Within DFT-r2SCAN, Ge2Si3 (R3m) is found to have a hole conductivity effective mass (directional harmonic mean) of 0.164 m₀.

An isolated sheet of PbTe was studied in DFT (LDA), where its valence band maximum below the vacuum level equals 4.60 eV.

Within DFT-PBE, BaNi2PAs (P4mm, no. 99) (+1.6% uniaxial strain along [110], other dimensions held) is found to have a D(E) averaged from about 0.2 eV below to about 0.2 eV above EF of 0.785 states/eV per atom, a spin polarization around the Fermi energy of -42.44 %, a largest local magnetic moment (spin contribution) of 0.200 Bohr magnetons, a ΔE vs. the undeformed cell of 1.484 meV/atom and an applied uniaxial stress (σ > 0 for tension) of 1.607 GPa.

Within DFT-PBE, LiCuIn2S4 (I-4, no. 82) (remark: without LO-TO splitting) is found to have an ω_max(Γ) of 365 cm⁻¹.

ordered Ga0.5Sc0.5N (P3m1, no. 156) was studied in DFT-PBE, where its calculated direct gap Eg,dir equals 2.335 eV.

Within SevenNet-0 (machine-learned potential), MgZr2O5 (Cmcm, no. 63) is found to have a Voigt–Reuss–Hill shear modulus of 54.77 GPa, a VRH Young's modulus of 145.0 GPa, a Poisson's ratio νH in the Hill approximation of 0.324, a longitudinal wave speed cL in a polycrystal of 7.013 km s⁻¹, a transverse sound velocity vt of the polycrystalline aggregate of 3.581 km s⁻¹ and a Debye characteristic temperature from elastic data of 496.4 K.

Within DFT (LDA), Fe2Co5 (I4/mmm) (-1% biaxial strain in the (001) plane) (remark: doubtful) is found to have a cell volume per atom of 9.6 Å3/atom.

MgSc2GeO6 (P21/c, no. 14) (at 15 GPa) was studied in DFT-PBEsol, where its hole conductivity effective mass (directional harmonic mean) equals 1.188 m₀.

Within DFT-PBEsol, BaAg2TiSe4 (I222, no. 23) (+2% biaxial strain in the (001) plane, other dimensions held) is found to have an average nearest-neighbor distance of 2.566 Å, a distance from selenium to the closest atom in its first coordination shell of 2.410 Å and a longest center-to-vertex distance in the Se coordination polyhedron of 2.540 Å.

Within MACE-MPA-0 (machine-learned potential), ScNb3Al12 (P4mm, no. 99) is found to have a lowest zone-center optical phonon frequency (negative if imaginary) of 80.35 cm⁻¹.

AlB2-type HfB2 (P6/mmm) was studied in PW91, where its lowest zone-center optical phonon frequency (negative if imaginary) equals 440.2 cm⁻¹.

Within DFT-PBEsol, an isolated sheet of Hf2ZrS2Se4 (+0.75% uniaxial strain in its plane, at right angles to a shortest lattice vector) (remark: doubtful) is found to have an effective mass of electrons of 0.35 m₀.

Within DFT-PBEsol, ordered Ta0.75Nb0.25C (Pmm2, no. 25) (+1.5% uniaxial strain along [001], other dimensions held) is found to have a D(E) averaged from about 0.2 eV below to about 0.2 eV above EF of 0.869 states/eV per atom.

Within DFT-PBE, Be3ZnS2Se2 (I4/mmm) is found to have a cell volume per atom of 15.0 Å3/atom.

Ga3InAlN5 (Cm, no. 8) was studied in PET-OMat-S (machine-learned potential), where its cell volume per atom equals 10.2 Å3/atom.

rock-salt NbC (Fm-3m) (-0.8% biaxial strain in the (001) plane) was studied in PBE+SOC, where its D(E) averaged from about 0.2 eV below to about 0.2 eV above EF equals 0.363 states/eV per atom and its average Fermi velocity equals 8.072 10⁵ m/s.

fcc Cu (+1% biaxial strain in the (001) plane) was studied in DFT-r2SCAN, where its average Fermi velocity equals 11.55 10⁵ m/s.

C15 CsBi2 (on the lattice of RbBi2) was studied in r2SCAN+rVV10, where its calculated bandgap equals 0.00 eV. In experiments on unstrained CsBi2 (Fd-3m), the band gap is 0 eV (a metal, no gap).

Within DFT-PBEsol, Mg2MnSe3 (C2/m) (+2% biaxial strain in the (100) plane, other dimensions held) is found to have a magnetization M of 0.00 μ_B/atom.

Within RPBE, 4H-SiC is found to have a hole conductivity effective mass (directional harmonic mean) of 0.633 m₀. In the lab, it shows a hole mass of 1 m_e (4H, 300 K).

MgAl2 (Fd-3m, no. 227) (+0.75% biaxial strain in the (001) plane) was studied in SCAN, where its D(E) averaged from about 0.2 eV below to about 0.2 eV above EF equals 0.332 states/eV per atom, its ΔE vs. the undeformed cell equals 0.578 meV/atom and its mean biaxial stress (tension positive) equals 0.739 GPa.

ScGeSbTe4 (R3m, no. 160) (-2% biaxial strain in the (0001) plane) was studied in r2SCAN+rVV10, where its perpendicular strain ε⊥ along the (0001) normal equals 2.063 %.

Within MACE-MPA-0 (machine-learned potential), ordered Sc0.5Al0.5N (P4/mmm, no. 123) (-0.8% biaxial strain in the (110) plane) is found to have a lowest zone-center optical phonon frequency (negative if imaginary) of 148.2 cm⁻¹.

Within MACE-MPA-0 (machine-learned potential), La2ScGaO6 (Fm-3m) (at 10 GPa) is found to have a cell volume per atom of 12.0 Å3/atom.

Within r2SCAN+rVV10, hcp Fe (P63/mmc, no. 194) (+1.5% biaxial strain in the (0001) plane) is found to have a lowest zone-center optical phonon frequency (negative if imaginary) of 242.5 cm⁻¹.

Zr2Rh4AlBi (R-3m, no. 166) was studied in DFT-r2SCAN, where its cell volume per atom equals 17.1 Å3/atom.

MgLaYO4 (I4mm, no. 107) (at 6 GPa) was studied in MS2, where its effective mass of electrons equals 0.52 m₀.

tetragonal SrHfO3 was studied in PET-OMat-S (machine-learned potential), where its cell volume per atom equals 13.9 Å3/atom.

Within DFT-PBEsol, Ga5AlAs6 (Cm) (+1.6% uniaxial strain along [001]) is found to have an effective mass of electrons of 0.03 m₀.

Within GW (G0W0@PBE), zinc-blende AlP is found to have a calculated bandgap of 2.34 eV. Experimentally, AlP (F-43m) has a band gap of 2.43 eV (zincblende, 300 K, indirect).

Within GW (G0W0@LDA), BN (F-43m) (+3% uniaxial strain along [111], other dimensions held) is found to have a calculated bandgap of 6.20 eV. Experimentally, unstrained BN (cubic, F-43m) has a band gap of 6.0 eV.

RbLaF4 (R-3m, no. 166) (+1.6% biaxial strain in the (0001) plane) was studied in DFT (LDA), where its cell volume per atom equals 18.0 Å3/atom. As measured, unstrained RbLaF4 (Pnma) has a volume of 16.84 Å³/atom (295 K, diffraction).